{"formula": "hcp Ni", "case": "(0001) facet, slab thickness = 14.1 Å", "xc": "r2SCAN", "calculated band gap Eg [eV]": 0.00, "observed": "bulk Ni (phase not stated): band gap = 0 eV (a metal, no gap)"}
{"formula": "monoclinic SnPtSe4", "sg": "P2/m", "case": "sheet, 1 layer thick", "xc": "LDA", "calculated band gap Eg [eV]": 0.81}
{"formula": "orthorhombic In2NAs", "sg": "Pmn2_1", "xc": "r2SCAN", "calculated band gap Eg [eV]": 0.00}
{"formula": "2H-SnS2", "sg": "P-3m1", "xc": "LDA (VWN)", "calculated band gap Eg [eV]": 1.03, "observed": "band gap = 2.34 eV (indirect absorption edge at 5-300 K)"}
{"formula": "AlGaSeS", "case": "sheet", "xc": "PBE", "calculated band gap Eg [eV]": 2.19}
{"formula": "monoclinic CaZrCo4Si4", "sg": "C2/m", "case": "(010) facet, slab thickness = 7.6 Å", "xc": "r2SCAN", "calculated band gap Eg [eV]": 0.00}
{"formula": "zinc-blende ZnSe", "sg": "F-43m", "case": "(110) surface, 12.2 Å film", "xc": "HSE06", "calculated band gap Eg [eV]": 2.71, "observed": "bulk ZnSe (F-43m): band gap = 2.6 eV (300 K)"}
{"formula": "SrCo2As2", "sg": "I4/mmm", "case": "(101) surface, 3.8 Å film", "xc": "PBE", "remark": "doubtful: the gap is so narrow that the bands may be crossed or inverted", "calculated band gap Eg [eV]": 0.05}
{"formula": "CaCl2-type CaBr2", "case": "(001) facet, slab thickness = 6.5 Å", "xc": "PBE+D3(BJ)", "calculated band gap Eg [eV]": 4.00}
{"formula": "SnSb2Te4", "sg": "R-3m", "xc": "LDA", "remark": "doubtful: the gap is so narrow that the bands may be crossed or inverted", "calculated band gap Eg [eV]": 0.06}
{"formula": "monoclinic HfSnGe2Si4O16", "sg": "C2", "xc": "LDA", "calculated band gap Eg [eV]": 3.62}
{"formula": "W2SSe3", "sg": "C2/m", "xc": "HSE06@PBE", "calculated band gap Eg [eV]": 1.24}
{"formula": "monoclinic LiSbSe2", "sg": "P2_1/m", "case": "(010) facet, slab thickness = 8.6 Å", "xc": "HSE06@PBE", "calculated band gap Eg [eV]": 0.96}
{"formula": "LaAgF4", "sg": "R-3m", "case": "(11-20) surface, 4.1 Å film", "xc": "PBEsol+D3(BJ)", "calculated band gap Eg [eV]": 3.73}
{"formula": "tetragonal W2GeSi3", "sg": "P4mm", "xc": "PBE", "calculated band gap Eg [eV]": 0.00}
{"formula": "tetragonal Pb4SnSe5", "sg": "I4/mmm", "case": "(100) facet, slab thickness = 4.3 Å", "xc": "vdW-DF-cx", "calculated band gap Eg [eV]": 1.38}
{"formula": "wurtzite HgS", "case": "(11-20) facet, slab thickness = 4.2 Å", "xc": "PBE", "calculated band gap Eg [eV]": 1.51, "observed": "bulk HgS (red HgS, P3121): band gap = 2.1 eV"}
{"formula": "phenacite-type Ge3N4", "case": "(0001) facet, slab thickness = 4.6 Å", "xc": "HSE06@PBE", "calculated band gap Eg [eV]": 1.54}
{"formula": "rhombohedral GeSb2S2Te2", "sg": "R3m", "xc": "optB88-vdW", "calculated band gap Eg [eV]": 0.49}
{"formula": "cubic SiGe7", "sg": "P-43m", "xc": "GFN1-xTB (tight binding)", "calculated band gap Eg [eV]": 0.18}
{"formula": "rutile-type WO2", "xc": "LDA+SOC", "calculated band gap Eg [eV]": 0.00}
{"formula": "WMo2S6", "sg": "Cm", "case": "sheet, 1 layer", "xc": "LDA", "calculated band gap Eg [eV]": 1.81}
{"formula": "rhombohedral InSbSe3", "sg": "R3m", "case": "sheet, 1 layer thick", "xc": "LDA", "calculated band gap Eg [eV]": 0.70, "observed": "bulk InSbSe3 (α, orthorhombic): band gap = 1.1 eV"}
{"formula": "trigonal VS2", "sg": "P-3m1", "xc": "PBE", "calculated band gap Eg [eV]": 0.00}
{"formula": "TaC", "sg": "F-43m", "xc": "MS2", "calculated band gap Eg [eV]": 0.00}
{"formula": "cubic Al4AsP3", "sg": "P-43m", "xc": "LDA", "calculated band gap Eg [eV]": 1.30}
{"formula": "PtSi", "case": "(100) film, t ≈ 11 Å, outermost Si atoms replaced with Al", "xc": "PBEsol", "calculated band gap Eg [eV]": 0.00}
{"formula": "WMoSb2", "sg": "P-6m2", "case": "(11-20) surface, 7.1 Å film", "xc": "AM05", "calculated band gap Eg [eV]": 0.00}
{"formula": "3C-SiC", "sg": "F-43m", "case": "(110) surface, 6.2 Å film, hydrogen-capped", "xc": "HSE06@PBE", "calculated band gap Eg [eV]": 3.45, "observed": "bulk SiC (β (cubic, diamond-type), F-43m): band gap = 2.2 eV"}
{"formula": "Pt4Te7S", "sg": "P3m1", "xc": "LDA", "calculated band gap Eg [eV]": 0.00}
{"formula": "rock-salt LaS", "case": "(001) facet, slab thickness = 5.8 Å", "xc": "PBEsol", "calculated band gap Eg [eV]": 0.00, "observed": "bulk LaS (Fm-3m): band gap = 0 eV (a metal, no gap)"}
{"formula": "rhombohedral CsKGe2I6", "sg": "R3m", "xc": "HSEsol", "calculated band gap Eg [eV]": 1.45}